Relaxed structures from a DFT study of interstitial Fe in ZrO2 (Pca21)

They can include metastable forms and reference structures, such as a clean host or a free molecule. Learned potentials proposed many of the starting structures, and made any amorphous part.

A periodic cell (FeO64Zr32, net moment 2 μB), relaxed in HSE06 with forces of up to 0.19 eV/Å left:
97
Lattice="10.5722 0 0 5.2861 -10.1442 0 5.2861 0 -10.1948" pbc="T T T"
Zr 16.209 -8.96 -10.178
Zr 18.696 -6.244 -10.184
Zr 16.057 -3.862 -10.184
Zr 10.716 -3.836 -10.181
Zr 10.816 -8.956 -10.131
Zr 8.074 -1.158 -10.147
Fe 13.725 -8.592 -10.031
O 14.678 -9.993 -8.922
O 19.929 -9.955 -8.906
O 17.294 -5.264 -8.918
O 11.998 -5.221 -8.906
O 9.37 -4.892 -8.912
O 14.637 -4.873 -8.925
O 12.045 -0.177 -8.908
O 6.608 -0.377 -8.803
O 16.605 -7.941 -8.383
O 8.645 -7.262 -8.375
O 13.906 -7.278 -8.431
O 11.289 -2.857 -8.373
O 8.653 -2.233 -8.372
O 13.928 -2.209 -8.377
O 11.255 -7.96 -8.338
O 5.977 -2.943 -8.334
Zr 15.683 -6.265 -7.661
Zr 12.975 -9.02 -7.599
Zr 18.375 -8.962 -7.628
Zr 10.396 -6.254 -7.627
Zr 7.753 -3.897 -7.633
Zr 13.043 -3.87 -7.618
Zr 5.091 -1.215 -7.624
Zr 10.407 -1.2 -7.622
O 9.13 -9.994 -6.353
O 14.409 -10 -6.361
O 6.476 -5.275 -6.363
O 11.769 -5.244 -6.356
O 9.127 -4.909 -6.36
O 14.414 -4.912 -6.371
O 11.774 -0.179 -6.377
O 6.466 -0.186 -6.31
O 15.122 -7.301 -5.893
O 7.223 -7.962 -5.822
O 12.476 -7.925 -5.81
O 9.841 -7.288 -5.846
O 7.216 -2.889 -5.811
O 12.492 -2.872 -5.831
O 4.555 -2.236 -5.804
O 9.854 -2.216 -5.828
Zr 16.008 -8.962 -5.133
Zr 10.739 -8.944 -5.067
Zr 8.089 -6.265 -5.095
Zr 13.388 -6.265 -5.084
Zr 5.449 -3.91 -5.086
Zr 10.73 -3.893 -5.077
Zr 8.086 -1.198 -5.079
Zr 13.385 -1.208 -5.086
O 9.362 -9.974 -3.818
O 14.667 -9.971 -3.821
O 6.742 -5.241 -3.806
O 12.026 -5.243 -3.811
O 9.374 -4.905 -3.818
O 14.676 -4.915 -3.804
O 6.733 -0.167 -3.801
O 12.002 -0.184 -3.839
O 6.009 -7.932 -3.359
O 11.308 -7.937 -3.271
O 8.683 -7.288 -3.319
O 13.964 -7.285 -3.299
O 11.295 -2.865 -3.283
O 6.01 -2.846 -3.289
O 3.366 -2.2 -3.275
O 8.66 -2.187 -3.274
Zr 7.746 -8.953 -2.647
Zr 13.098 -8.971 -2.558
Zr 7.758 -3.849 -2.559
Zr 5.146 -6.283 -2.512
Zr 10.425 -6.261 -2.539
Zr 13.055 -3.88 -2.533
Zr 5.127 -1.179 -2.535
Zr 10.43 -1.171 -2.532
O 14.454 -9.966 -1.277
O 9.155 -9.92 -1.285
O 6.484 -5.167 -1.269
O 11.79 -5.246 -1.264
O 3.856 -4.883 -1.261
O 9.165 -4.825 -1.293
O 6.55 -0.199 -1.275
O 1.241 -0.14 -1.282
O 7.122 -7.742 -0.924
O 12.537 -7.916 -0.774
O 4.572 -7.271 -0.723
O 9.847 -7.25 -0.727
O 1.917 -2.857 -0.74
O 7.225 -2.857 -0.721
O 4.563 -2.168 -0.738
O 9.883 -2.177 -0.717
Zr 8.088 -6.047 -0.022
Zr 8.131 -1.175 0

A periodic cell (FeO64Zr32, charge +1, net moment 1 μB), relaxed in HSE06 with forces of up to 0.14 eV/Å left:
97
Lattice="10.5722 0 0 5.2861 -10.1442 0 5.2861 0 -10.1948" pbc="T T T"
Zr 10.709 -8.946 -10.17
Zr 16.237 -8.95 -10.16
Zr 18.687 -6.227 -10.19
Zr 10.728 -3.857 -10.182
Zr 16.029 -3.885 -10.193
Zr 8.074 -1.262 -10.163
Zr 13.411 -1.204 -10.189
Fe 13.836 -8.657 -9.977
O 14.721 -9.977 -8.91
O 19.975 -9.974 -8.896
O 12.004 -5.215 -8.907
O 17.297 -5.24 -8.916
O 9.371 -4.891 -8.912
O 14.645 -4.896 -8.916
O 6.755 -0.177 -8.89
O 12.093 -0.157 -8.895
O 13.885 -7.332 -8.474
O 11.269 -7.942 -8.37
O 16.63 -7.919 -8.374
O 8.66 -7.274 -8.399
O 6.025 -2.863 -8.398
O 11.302 -2.842 -8.387
O 8.662 -2.224 -8.389
O 13.954 -2.209 -8.377
Zr 15.699 -6.26 -7.653
Zr 18.383 -8.943 -7.596
Zr 10.403 -6.26 -7.632
Zr 7.767 -3.895 -7.631
Zr 13.047 -3.861 -7.619
Zr 5.132 -1.201 -7.632
Zr 10.42 -1.188 -7.622
Zr 12.999 -8.967 -7.527
O 6.475 -5.261 -6.373
O 11.77 -5.243 -6.361
O 9.123 -4.909 -6.359
O 14.418 -4.91 -6.376
O 11.766 -0.17 -6.362
O 9.131 -9.987 -6.337
O 14.401 -9.996 -6.34
O 6.466 -0.169 -6.338
O 15.099 -7.309 -5.912
O 7.206 -7.947 -5.814
O 12.458 -7.923 -5.798
O 9.832 -7.291 -5.847
O 7.206 -2.879 -5.835
O 12.491 -2.87 -5.83
O 4.561 -2.22 -5.838
O 9.851 -2.216 -5.84
Zr 10.708 -8.953 -5.055
Zr 16.005 -8.955 -5.109
Zr 8.09 -6.262 -5.083
Zr 13.379 -6.245 -5.087
Zr 5.444 -3.892 -5.1
Zr 10.724 -3.892 -5.082
Zr 8.086 -1.21 -5.071
Zr 13.377 -1.208 -5.082
O 9.356 -9.978 -3.785
O 14.657 -9.97 -3.809
O 12.007 -5.256 -3.815
O 6.722 -5.235 -3.815
O 9.367 -4.908 -3.814
O 14.655 -4.899 -3.822
O 6.723 -0.172 -3.815
O 11.996 -0.186 -3.824
O 6 -7.929 -3.328
O 11.295 -7.947 -3.266
O 8.663 -7.288 -3.3
O 13.956 -7.28 -3.316
O 11.291 -2.868 -3.286
O 6.009 -2.844 -3.298
O 3.367 -2.209 -3.282
O 8.656 -2.196 -3.279
Zr 7.729 -8.959 -2.602
Zr 13.083 -8.966 -2.571
Zr 7.762 -3.864 -2.559
Zr 13.046 -3.896 -2.561
Zr 5.128 -6.257 -2.543
Zr 10.41 -6.273 -2.531
Zr 5.128 -1.197 -2.536
Zr 10.422 -1.18 -2.534
O 14.429 -9.956 -1.256
O 6.486 -5.2 -1.273
O 11.78 -5.249 -1.266
O 3.852 -4.881 -1.272
O 9.148 -4.851 -1.282
O 6.534 -0.199 -1.275
O 1.184 -0.132 -1.262
O 9.057 -9.937 -1.223
O 12.555 -7.91 -0.78
O 7.165 -7.816 -0.837
O 1.918 -2.88 -0.756
O 4.582 -7.259 -0.744
O 9.853 -7.27 -0.706
O 7.221 -2.869 -0.73
O 4.568 -2.185 -0.744
O 9.878 -2.188 -0.726
Zr 8.067 -6.106 -0.02

A periodic cell (FeO64Zr32, charge +1, net moment 3 μB), relaxed in HSE06 with forces of up to 0.15 eV/Å left:
97
Lattice="10.5722 0 0 5.2861 -10.1442 0 5.2861 0 -10.1948" pbc="T T T"
Zr 16.21 -8.965 -10.16
Zr 10.696 -8.938 -10.174
Zr 18.675 -6.229 -10.189
Zr 10.731 -3.865 -10.178
Zr 8.11 -1.276 -10.156
Zr 13.412 -1.205 -10.183
Fe 13.683 -8.681 -9.961
O 14.756 -10.023 -8.913
O 19.993 -9.984 -8.893
O 12.009 -5.214 -8.905
O 17.295 -5.232 -8.91
O 9.374 -4.9 -8.912
O 14.652 -4.883 -8.92
O 12.106 -0.153 -8.898
O 6.817 -0.115 -8.911
O 11.281 -7.926 -8.372
O 16.62 -7.921 -8.382
O 8.658 -7.28 -8.404
O 13.907 -7.299 -8.419
O 6.042 -2.833 -8.415
O 11.315 -2.843 -8.394
O 8.677 -2.246 -8.392
O 13.959 -2.211 -8.373
Zr 15.691 -6.264 -7.653
Zr 18.381 -8.943 -7.603
Zr 10.406 -6.26 -7.631
Zr 7.769 -3.9 -7.628
Zr 13.053 -3.866 -7.619
Zr 5.137 -1.196 -7.628
Zr 10.432 -1.204 -7.612
Zr 13.02 -8.947 -7.478
O 6.474 -5.257 -6.366
O 11.771 -5.243 -6.357
O 9.121 -4.908 -6.357
O 14.422 -4.904 -6.368
O 11.773 -0.173 -6.365
O 9.132 -9.985 -6.342
O 14.408 -10.003 -6.333
O 6.466 -0.161 -6.339
O 9.828 -7.292 -5.853
O 15.096 -7.314 -5.9
O 7.202 -7.944 -5.823
O 12.449 -7.918 -5.771
O 7.203 -2.872 -5.84
O 12.488 -2.869 -5.837
O 4.561 -2.221 -5.848
O 9.848 -2.226 -5.833
Zr 16.004 -8.962 -5.111
Zr 10.699 -8.947 -5.053
Zr 8.086 -6.26 -5.083
Zr 13.383 -6.239 -5.082
Zr 5.449 -3.891 -5.093
Zr 10.723 -3.898 -5.077
Zr 8.089 -1.214 -5.062
Zr 13.38 -1.207 -5.091
O 9.35 -9.978 -3.8
O 14.658 -9.973 -3.802
O 12.011 -5.252 -3.811
O 6.724 -5.239 -3.812
O 9.369 -4.913 -3.811
O 14.659 -4.906 -3.82
O 6.719 -0.171 -3.813
O 11.999 -0.188 -3.83
O 11.283 -7.951 -3.255
O 5.999 -7.93 -3.343
O 8.661 -7.293 -3.308
O 13.952 -7.279 -3.307
O 11.294 -2.866 -3.287
O 6.016 -2.845 -3.302
O 3.375 -2.218 -3.299
O 8.66 -2.198 -3.279
Zr 7.731 -8.964 -2.625
Zr 13.075 -8.963 -2.565
Zr 7.757 -3.863 -2.563
Zr 13.051 -3.893 -2.558
Zr 5.129 -6.266 -2.537
Zr 10.405 -6.278 -2.529
Zr 5.126 -1.184 -2.538
Zr 10.428 -1.177 -2.531
O 9.101 -9.968 -1.255
O 14.424 -9.954 -1.253
O 11.773 -5.254 -1.263
O 6.484 -5.192 -1.274
O 3.849 -4.885 -1.271
O 9.156 -4.848 -1.286
O 6.533 -0.203 -1.272
O 1.195 -0.116 -1.267
O 7.1 -7.781 -0.875
O 12.526 -7.908 -0.776
O 4.55 -7.263 -0.75
O 1.922 -2.877 -0.767
O 4.58 -2.205 -0.754
O 9.802 -7.294 -0.707
O 7.23 -2.871 -0.731
O 9.885 -2.184 -0.729
Zr 8.077 -6.076 -0.022
Zr 10.752 -3.876 0

A periodic cell (FeO64Zr32, charge +3, net moment 3 μB), relaxed in HSE06 with forces of up to 0.24 eV/Å left:
97
Lattice="10.5722 0 0 5.2861 -10.1442 0 5.2861 0 -10.1948" pbc="T T T"
Zr 16.392 -8.899 -10.178
Zr 18.728 -6.195 -10.177
Zr 10.761 -3.848 -10.182
Zr 13.455 -1.221 -10.173
Zr 10.722 -8.939 -10.111
Zr 8.064 -1.367 -10.121
Fe 13.823 -8.765 -9.945
O 12.397 -9.985 -9.023
O 14.929 -9.923 -8.987
O 12.037 -5.193 -8.905
O 17.332 -5.177 -8.899
O 9.396 -4.864 -8.897
O 14.68 -4.941 -8.904
O 12.235 -0.084 -8.889
O 20.127 -10.043 -8.841
O 13.889 -7.441 -8.623
O 6.137 -2.702 -8.521
O 16.706 -7.855 -8.403
O 8.702 -7.289 -8.435
O 11.344 -2.806 -8.416
O 13.996 -2.267 -8.382
O 8.708 -2.201 -8.383
O 11.296 -7.891 -8.282
Zr 15.742 -6.258 -7.65
Zr 10.399 -6.249 -7.612
Zr 7.798 -3.88 -7.618
Zr 13.044 -3.868 -7.593
Zr 10.456 -1.183 -7.622
Zr 18.428 -8.902 -7.541
Zr 5.106 -1.274 -7.522
Zr 13.026 -8.799 -7.275
O 14.387 -10.044 -6.353
O 6.465 -5.261 -6.369
O 14.438 -4.924 -6.358
O 11.741 -0.15 -6.356
O 6.445 -0.11 -6.381
O 9.087 -10.014 -6.269
O 11.769 -5.248 -6.339
O 9.103 -4.91 -6.338
O 14.904 -7.447 -6.097
O 9.755 -7.333 -5.862
O 7.137 -2.846 -5.891
O 9.83 -2.244 -5.87
O 17.685 -7.903 -5.822
O 12.466 -2.873 -5.838
O 4.515 -2.252 -5.814
O 12.361 -7.887 -5.64
Zr 15.975 -8.963 -5.113
Zr 8.086 -6.263 -5.056
Zr 5.44 -3.917 -5.077
Zr 10.7 -3.888 -5.064
Zr 8.078 -1.236 -5.076
Zr 10.637 -8.966 -5.008
Zr 13.372 -6.195 -5.045
Zr 13.328 -1.236 -5.038
O 14.632 -9.972 -3.814
O 11.987 -5.269 -3.795
O 6.707 -5.229 -3.813
O 9.358 -4.925 -3.8
O 14.635 -4.904 -3.817
O 6.695 -0.2 -3.835
O 11.958 -0.183 -3.837
O 9.32 -9.993 -3.724
O 6.006 -7.921 -3.323
O 8.66 -7.307 -3.294
O 13.984 -7.289 -3.338
O 6.014 -2.853 -3.299
O 11.304 -2.856 -3.306
O 3.373 -2.219 -3.267
O 8.662 -2.213 -3.32
O 11.27 -7.992 -3.2
Zr 7.707 -8.981 -2.634
Zr 13.093 -8.987 -2.596
Zr 7.778 -3.862 -2.567
Zr 13.039 -3.903 -2.562
Zr 5.125 -6.257 -2.528
Zr 10.424 -6.294 -2.518
Zr 5.148 -1.222 -2.528
Zr 10.417 -1.172 -2.521
O 11.798 -5.264 -1.251
O 6.531 -5.222 -1.27
O 3.884 -4.867 -1.268
O 9.184 -4.842 -1.282
O 6.542 -0.194 -1.275
O 1.153 -0.117 -1.268
O 14.419 -9.955 -1.234
O 9.001 -9.877 -1.163
O 12.644 -7.88 -0.809
O 7.226 -2.862 -0.751
O 12.482 -2.901 -0.799
O 9.875 -2.215 -0.761
O 7.284 -7.869 -0.734
O 9.877 -7.298 -0.68
O 4.662 -7.235 -0.724
O 4.56 -2.166 -0.732
Zr 8.094 -6.029 -0.035
Zr 10.765 -3.884 -0.006

A periodic cell (FeO64Zr32, charge +5, net moment 3 μB), relaxed in DD-RSH-CAM with forces of up to 0.16 eV/Å left:
97
Lattice="10.5722 0 0 5.2861 -10.1442 0 5.2861 0 -10.1948" pbc="T T T"
Zr 16.007 -3.886 -10.161
Zr 10.677 -8.937 -10.093
Zr 18.709 -6.165 -10.13
Zr 13.278 -6.027 -10.125
Zr 10.733 -3.805 -10.147
Zr 7.95 -1.478 -10.105
Zr 13.503 -1.292 -10.103
Zr 16.695 -8.906 -10.005
Fe 13.922 -8.812 -9.989
O 15.092 -9.892 -9.057
O 12.627 -9.808 -9.123
O 14.726 -5.062 -8.892
O 9.437 -4.891 -8.853
O 15.108 -0.108 -8.88
O 17.798 -10.111 -8.809
O 12.054 -5.116 -8.831
O 17.381 -5.067 -8.844
O 13.91 -7.524 -8.678
O 6.288 -2.514 -8.727
O 8.761 -7.375 -8.537
O 11.43 -2.665 -8.522
O 14.139 -2.446 -8.477
O 8.787 -2.227 -8.449
O 11.34 -7.834 -8.331
O 16.797 -7.732 -8.336
Zr 10.36 -6.284 -7.573
Zr 7.828 -3.82 -7.563
Zr 15.753 -6.231 -7.544
Zr 13.025 -3.826 -7.519
Zr 10.449 -1.227 -7.53
Zr 5.15 -1.392 -7.44
Zr 18.468 -8.74 -7.292
Zr 12.998 -8.719 -7.216
O 14.302 -10.074 -6.357
O 6.381 -0.032 -6.42
O 6.396 -5.176 -6.296
O 11.665 -5.194 -6.291
O 9.011 -4.965 -6.289
O 14.341 -4.966 -6.319
O 11.643 -0.036 -6.338
O 9.035 -10.11 -6.231
O 14.731 -7.506 -6.169
O 6.905 -2.673 -6.071
O 9.494 -7.515 -6.029
O 12.262 -2.738 -5.966
O 9.646 -2.348 -5.989
O 4.321 -2.386 -5.866
O 17.494 -7.783 -5.762
O 12.168 -7.777 -5.697
Zr 15.856 -8.948 -5.065
Zr 7.997 -1.238 -5.078
Zr 10.568 -8.993 -4.986
Zr 8.01 -6.236 -4.961
Zr 13.298 -6.209 -5.005
Zr 5.357 -3.896 -5.003
Zr 10.615 -3.876 -5.036
Zr 13.255 -1.271 -4.994
O 6.65 -0.184 -3.85
O 14.576 -10.026 -3.796
O 9.365 -4.984 -3.761
O 14.598 -4.941 -3.784
O 11.905 -0.162 -3.837
O 9.278 -10.024 -3.672
O 11.946 -5.271 -3.741
O 6.693 -5.194 -3.739
O 8.661 -2.32 -3.455
O 13.998 -7.37 -3.432
O 11.323 -2.801 -3.42
O 11.25 -7.97 -3.257
O 5.988 -7.906 -3.291
O 8.664 -7.358 -3.313
O 6.025 -2.806 -3.344
O 3.379 -2.288 -3.331
Zr 7.643 -9 -2.645
Zr 13.053 -9.004 -2.594
Zr 13.006 -3.908 -2.555
Zr 5.084 -6.268 -2.487
Zr 10.429 -6.308 -2.521
Zr 7.77 -3.852 -2.495
Zr 5.125 -1.237 -2.487
Zr 10.369 -1.197 -2.517
O 1.03 -0.106 -1.26
O 14.329 -10.002 -1.203
O 11.69 -5.281 -1.185
O 6.456 -5.223 -1.194
O 9.108 -5.001 -1.243
O 3.806 -4.887 -1.242
O 6.477 -0.172 -1.249
O 8.81 -10.002 -1.145
O 12.618 -7.77 -0.915
O 12.354 -2.886 -0.925
O 9.759 -2.349 -0.902
O 4.633 -7.265 -0.759
O 7.154 -2.828 -0.803
O 4.443 -2.225 -0.786
O 7.321 -7.906 -0.711
O 9.833 -7.647 -0.598

A periodic cell (FeO64Zr32, charge +2), relaxed in DD-RSH-CAM:
97
Lattice="10.5722 0 0 5.2861 -10.1442 0 5.2861 0 -10.1948" pbc="T T T"
Zr 18.708 -6.212 -10.16
Zr 13.343 -6.104 -10.182
Zr 16.042 -3.882 -10.179
Zr 10.752 -3.846 -10.162
Zr 8.105 -1.316 -10.169
Zr 13.471 -1.224 -10.158
Zr 10.754 -8.923 -10.13
Zr 16.388 -8.929 -10.122
Fe 13.861 -8.739 -9.972
O 12.483 -9.907 -9.098
O 14.99 -9.983 -8.977
O 20.214 -10.094 -8.87
O 12.043 -5.179 -8.882
O 17.35 -5.162 -8.889
O 9.412 -4.884 -8.887
O 14.699 -4.934 -8.901
O 12.31 -0.053 -8.879
O 13.916 -7.366 -8.53
O 6.117 -2.715 -8.51
O 16.711 -7.834 -8.387
O 8.709 -7.301 -8.441
O 11.35 -2.784 -8.434
O 13.994 -2.283 -8.391
O 8.703 -2.208 -8.414
O 11.299 -7.865 -8.334
Zr 10.398 -6.25 -7.599
Zr 15.719 -6.252 -7.624
Zr 7.794 -3.857 -7.612
Zr 13.04 -3.865 -7.579
Zr 10.446 -1.186 -7.606
Zr 18.429 -8.877 -7.506
Zr 5.094 -1.303 -7.5
Zr 13.036 -8.817 -7.388
O 14.367 -10.023 -6.353
O 6.426 -0.101 -6.415
O 11.721 -0.124 -6.352
O 9.075 -10.035 -6.289
O 6.442 -5.232 -6.346
O 11.733 -5.219 -6.324
O 9.075 -4.916 -6.326
O 14.392 -4.926 -6.341
O 14.991 -7.387 -6.001
O 9.751 -7.349 -5.887
O 7.113 -2.805 -5.912
O 12.433 -2.836 -5.862
O 9.797 -2.257 -5.888
O 7.135 -7.894 -5.813
O 4.484 -2.279 -5.815
O 12.38 -7.866 -5.731
Zr 15.975 -8.948 -5.09
Zr 10.692 -3.879 -5.05
Zr 8.077 -1.223 -5.077
Zr 10.667 -8.961 -5.034
Zr 8.082 -6.257 -5.038
Zr 13.366 -6.217 -5.032
Zr 5.441 -3.91 -5.043
Zr 13.324 -1.224 -5.028
O 9.35 -9.998 -3.762
O 14.65 -9.988 -3.805
O 12.011 -5.251 -3.775
O 6.744 -5.205 -3.79
O 9.395 -4.951 -3.783
O 14.663 -4.926 -3.795
O 6.721 -0.169 -3.845
O 11.985 -0.163 -3.821
O 8.671 -2.244 -3.352
O 11.287 -7.959 -3.255
O 6.013 -7.906 -3.333
O 8.676 -7.319 -3.304
O 13.984 -7.31 -3.341
O 6.027 -2.829 -3.306
O 11.315 -2.836 -3.33
O 3.374 -2.236 -3.289
Zr 7.726 -8.974 -2.593
Zr 13.09 -8.979 -2.579
Zr 5.131 -6.271 -2.502
Zr 10.416 -6.308 -2.505
Zr 7.779 -3.854 -2.523
Zr 13.043 -3.894 -2.536
Zr 5.13 -1.199 -2.521
Zr 10.417 -1.178 -2.523
O 3.837 -4.896 -1.255
O 9.142 -4.926 -1.26
O 6.53 -0.186 -1.272
O 1.128 -0.124 -1.272
O 8.986 -9.997 -1.236
O 14.403 -9.976 -1.238
O 11.747 -5.26 -1.232
O 6.485 -5.2 -1.242
O 12.602 -7.86 -0.827
O 7.226 -7.835 -0.799
O 12.469 -2.874 -0.805
O 7.226 -2.85 -0.751
O 9.849 -2.256 -0.801
O 4.563 -2.219 -0.774
O 9.812 -7.437 -0.659
O 4.616 -7.256 -0.742

A periodic cell (FeO64Zr32, charge +2, net moment 4 μB), relaxed in DD-RSH-CAM with forces of up to 0.15 eV/Å left:
97
Lattice="10.5722 0 0 5.2861 -10.1442 0 5.2861 0 -10.1948" pbc="T T T"
Zr 18.713 -6.207 -10.165
Zr 16.048 -3.881 -10.183
Zr 10.754 -3.845 -10.165
Zr 13.477 -1.22 -10.159
Zr 10.749 -8.93 -10.129
Zr 16.4 -8.929 -10.118
Zr 8.117 -1.335 -10.133
Fe 13.861 -8.734 -9.981
O 15.012 -10.08 -8.998
O 12.431 -9.976 -9.024
O 20.214 -10.094 -8.876
O 12.052 -5.181 -8.887
O 17.343 -5.176 -8.888
O 9.414 -4.891 -8.888
O 14.692 -4.932 -8.903
O 12.334 -0.028 -8.894
O 13.924 -7.374 -8.502
O 6.123 -2.726 -8.512
O 16.699 -7.847 -8.379
O 8.71 -7.3 -8.445
O 11.364 -2.79 -8.441
O 8.714 -2.252 -8.404
O 14.004 -2.279 -8.393
O 11.308 -7.865 -8.334
Zr 15.707 -6.26 -7.628
Zr 10.397 -6.247 -7.601
Zr 7.784 -3.879 -7.604
Zr 13.047 -3.861 -7.583
Zr 10.456 -1.218 -7.589
Zr 18.435 -8.866 -7.502
Zr 5.115 -1.292 -7.519
Zr 13.004 -8.805 -7.317
O 14.36 -10.028 -6.353
O 6.414 -0.094 -6.377
O 11.724 -0.125 -6.361
O 9.077 -10.038 -6.3
O 6.436 -5.236 -6.343
O 11.734 -5.219 -6.327
O 9.077 -4.923 -6.325
O 14.395 -4.925 -6.342
O 14.973 -7.394 -6
O 9.736 -7.358 -5.904
O 7.112 -2.808 -5.911
O 12.425 -2.833 -5.874
O 9.791 -2.261 -5.865
O 7.13 -7.894 -5.811
O 4.487 -2.278 -5.832
O 12.357 -7.855 -5.696
Zr 15.969 -8.952 -5.104
Zr 8.069 -1.227 -5.069
Zr 10.645 -8.954 -5.012
Zr 8.076 -6.254 -5.032
Zr 13.375 -6.207 -5.024
Zr 5.44 -3.901 -5.043
Zr 10.695 -3.882 -5.041
Zr 13.328 -1.233 -5.046
O 9.333 -10.002 -3.778
O 14.643 -9.983 -3.81
O 6.74 -5.207 -3.787
O 12.02 -5.241 -3.779
O 9.391 -4.947 -3.786
O 14.667 -4.928 -3.796
O 6.71 -0.17 -3.831
O 11.973 -0.176 -3.836
O 6.003 -7.908 -3.352
O 8.682 -7.326 -3.321
O 13.98 -7.305 -3.331
O 6.025 -2.826 -3.308
O 11.315 -2.836 -3.321
O 3.38 -2.242 -3.309
O 8.67 -2.23 -3.34
O 11.286 -7.96 -3.245
Zr 7.711 -8.978 -2.635
Zr 13.09 -8.982 -2.574
Zr 5.135 -6.279 -2.495
Zr 10.422 -6.304 -2.493
Zr 13.049 -3.889 -2.535
Zr 7.771 -3.842 -2.531
Zr 5.117 -1.186 -2.514
Zr 10.421 -1.172 -2.519
O 8.996 -10.014 -1.276
O 3.846 -4.893 -1.257
O 9.143 -4.886 -1.267
O 6.531 -0.185 -1.267
O 1.136 -0.102 -1.273
O 14.408 -9.972 -1.242
O 6.49 -5.189 -1.246
O 11.763 -5.244 -1.239
O 12.607 -7.863 -0.824
O 7.204 -7.804 -0.845
O 12.479 -2.869 -0.8
O 7.229 -2.845 -0.752
O 4.561 -2.228 -0.778
O 9.865 -2.243 -0.793
O 4.611 -7.255 -0.738
O 9.863 -7.347 -0.683
Zr 8.066 -6.065 -0.01

A periodic cell (FeO64Zr32, charge -1, net moment 1 μB), relaxed in DD-RSH-CAM:
97
Lattice="10.5722 0 0 5.2861 -10.1442 0 5.2861 0 -10.1948" pbc="T T T"
Zr 16.209 -8.967 -10.17
Zr 18.687 -6.254 -10.177
Zr 13.337 -6.094 -10.163
Zr 16.034 -3.878 -10.181
Zr 10.711 -3.838 -10.165
Zr 8.066 -1.163 -10.156
Zr 13.414 -1.18 -10.187
Zr 10.834 -8.96 -10.134
Fe 13.766 -8.552 -10.023
O 14.675 -10.005 -8.919
O 19.946 -9.965 -8.911
O 17.3 -5.25 -8.91
O 11.963 -5.208 -8.856
O 9.365 -4.893 -8.909
O 14.646 -4.858 -8.892
O 12.066 -0.176 -8.896
O 6.624 -0.339 -8.805
O 11.27 -7.922 -8.365
O 16.633 -7.926 -8.392
O 8.657 -7.272 -8.393
O 13.964 -7.279 -8.354
O 5.991 -2.911 -8.365
O 11.301 -2.831 -8.392
O 8.659 -2.244 -8.394
O 13.938 -2.213 -8.384
Zr 12.973 -8.986 -7.582
Zr 18.375 -8.954 -7.624
Zr 15.683 -6.266 -7.647
Zr 10.391 -6.239 -7.62
Zr 7.744 -3.885 -7.631
Zr 13.045 -3.87 -7.611
Zr 5.099 -1.21 -7.623
Zr 10.399 -1.199 -7.619
O 9.106 -10.01 -6.355
O 14.39 -10.012 -6.358
O 9.099 -4.921 -6.362
O 11.751 -0.164 -6.379
O 6.459 -5.245 -6.345
O 11.744 -5.221 -6.335
O 14.392 -4.917 -6.346
O 6.442 -0.153 -6.308
O 7.214 -7.941 -5.853
O 9.834 -7.3 -5.866
O 15.126 -7.301 -5.876
O 12.465 -7.899 -5.81
O 7.2 -2.857 -5.843
O 12.483 -2.853 -5.847
O 4.55 -2.251 -5.827
O 9.845 -2.231 -5.846
Zr 16.008 -8.957 -5.129
Zr 8.091 -6.271 -5.083
Zr 13.393 -6.263 -5.061
Zr 5.452 -3.897 -5.063
Zr 10.73 -3.887 -5.059
Zr 8.082 -1.2 -5.074
Zr 13.388 -1.214 -5.083
Zr 10.732 -8.929 -5.049
O 9.392 -10.008 -3.823
O 14.683 -9.989 -3.825
O 6.781 -5.223 -3.791
O 12.06 -5.221 -3.799
O 9.405 -4.935 -3.82
O 14.716 -4.938 -3.79
O 6.758 -0.153 -3.804
O 12.016 -0.181 -3.842
O 6.015 -7.914 -3.405
O 8.699 -7.326 -3.358
O 11.321 -7.928 -3.283
O 13.977 -7.299 -3.303
O 11.303 -2.855 -3.298
O 6.026 -2.828 -3.305
O 3.379 -2.231 -3.303
O 8.668 -2.218 -3.301
Zr 7.739 -8.954 -2.631
Zr 13.1 -8.967 -2.551
Zr 5.164 -6.299 -2.491
Zr 10.409 -6.272 -2.506
Zr 7.769 -3.856 -2.52
Zr 13.059 -3.881 -2.512
Zr 5.13 -1.183 -2.526
Zr 10.421 -1.185 -2.531
O 14.434 -9.991 -1.285
O 9.139 -9.935 -1.285
O 11.777 -5.237 -1.258
O 6.439 -5.142 -1.261
O 3.829 -4.905 -1.253
O 9.168 -4.846 -1.298
O 1.209 -0.168 -1.289
O 6.547 -0.202 -1.281
O 7.1 -7.775 -1.019
O 12.547 -7.905 -0.798
O 1.895 -2.853 -0.759
O 4.547 -2.192 -0.761
O 4.574 -7.281 -0.73
O 9.861 -7.257 -0.742
O 7.209 -2.837 -0.735
O 9.86 -2.202 -0.738
